[HSE] GaNi5P (P4/mmm, no. 123), (100) biaxial strain, ε = -1%: volume = 11 Å³ per atom
[PET-OMat-S (machine-learned potential)] VGaSe4 (P21212, no. 18): volume = 21 Å³ per atom
[LDA] Sr2Ge3Se8 (C2/m, no. 12), P = 2 GPa: volume = 25 Å³ per atom
[PET-OMat-S (machine-learned potential)] NiCs2BrCl5 (I4mm, no. 107), (001) biaxial strain, ε = -1.2%: volume = 32 Å³ per atom
[OFR2] Zn4In6Sr (P-6m2, no. 187): volume = 22 Å³ per atom
[r²SCAN] HgEu2SeTe2 (I4/mmm, no. 139): volume = 32 Å³ per atom
[OFR2] Ta (Cccm): volume = 18 Å³ per atom [experiment: Ta (P-421m): volume 18.44 Å³/atom (295 K, diffraction)]
[r²SCAN] Ti2Mg2SrO7 (P1, no. 1), ordered Cm structure with 67% unlike-atom pairs: volume = 11 Å³ per atom
[OFR2] FeV3 (Pm-3n, no. 223): volume = 12 Å³ per atom
[GGA-PBEsol] Co3NiGe3Si (R3, no. 146): volume = 12 Å³ per atom
[r²SCAN] pyrite-type PbO2 (Pa-3, no. 205), [001] axis strained uniaxially by +4.5%: volume = 13 Å³ per atom [experiment: unstrained PbO2 (P42/mnm): volume 13.87 Å³/atom (diffraction)]
[GGA-PBEsol] Pt9CrTi2 (P4/mmm, no. 123), (110) biaxial strain, ε = -1%: volume = 15 Å³ per atom
[r²SCAN] Ti3SiC (Pm-3m, no. 221): volume = 14 Å³ per atom
[GGA-PBEsol] Pb4SSe2Te (C2/m): volume = 29 Å³ per atom
[PET-MAD-S 1.6+D3(BJ) (machine-learned potential)] C2N2Se4 (P21/c, no. 14): volume = 24 Å³ per atom
[rVV10] C14H4S12 (P-1, no. 2), P = 4 GPa: volume = 13 Å³ per atom [experiment: C14H4S12 (P-1) at ambient pressure: volume 15.67 Å³/atom (292 K, diffraction)]
[SevenNet-l3i5 (machine-learned potential)] PbSnZn2S4 (R3m) (remark: doubtful: it relaxed to a cell whose proportions differ from the given one's by over 8%): volume = 25 Å³ per atom
[optB86b-vdW] Cr3Si (Fm-3m, no. 225): volume = 11 Å³ per atom [experiment: Cr3Si (Pm-3n): volume 11.81 Å³/atom (diffraction)]
[SevenNet-0+D3(BJ) (machine-learned potential)] Na2MgCl2Br2 (Cmmm): volume = 25 Å³ per atom
[BLYP] WCu (Pmma): volume = 15 Å³ per atom
[HSE] Cu4AgPt3 (Pmm2, no. 25): volume = 14 Å³ per atom
[HSE] Zr2GeC MAX phase: volume = 16 Å³ per atom
[GGA-PBEsol] In3Y6O2 (I4/mmm, no. 139), (001) biaxial strain, ε = +2.4%: volume = 24 Å³ per atom
[CHGNet 0.3.0 (machine-learned potential)] MnLa2O4 (Fmmm, no. 69): volume = 15 Å³ per atom